With r²SCAN+rVV10, we obtain for O2-lithium cobaltate in #186 an E_f of -1.8 eV per atom. In the lab, LiCoO2 (R-3m) shows a formation enthalpy of -679.6 kJ/mol (powder, 300 K).
Calculations on cubic Cu4PdYb in #216 with r²SCAN yield an E_f of -0.3 eV per atom.
With GGA-PBE, we obtain for monoclinic Ba3SiO4I2 in #15 an E_f of -2.7 eV per atom.
With HSEsol, we obtain for orthorhombic copper zinc silicon selenide an E_f of -0.6 eV per atom.